Computed values

crystal  space group  case  theory  remark  result  measured
Ni3Te2Se4  C2/m  -  PBEsol  -  Debye characteristic temperature from elastic data 302.0 K  -
orthorhombic InS  -  W dopant on an In site, 1 in 16  DD-r2SCANH  doubtful  calculated widest DOS gap near the Fermi level E_F 0.440 eV; calculated occupied-unoccupied gap 0.440 eV  undoped InS (orthorhombic, Pnnm): band gap = 2.07 eV (4.2 K)
Ca4Cu  No. 221  neutral interstitial O atom, 40-atom cell  r2SCAN  doubtful  DOS near E_F (about ±0.4 eV) 0.875 states/eV per atom  -
WZ AsIn  -  Ga dopant on an In site, 1 in 18  HSE06  -  calculated widest DOS gap near the Fermi level E_F 0.430 eV; calculated occupied-unoccupied gap 0.430 eV  AsIn (wurtzite, P63mc): band gap = 0.48 eV (nanostructure, 10 K, polarized photocurrent spectroscopy)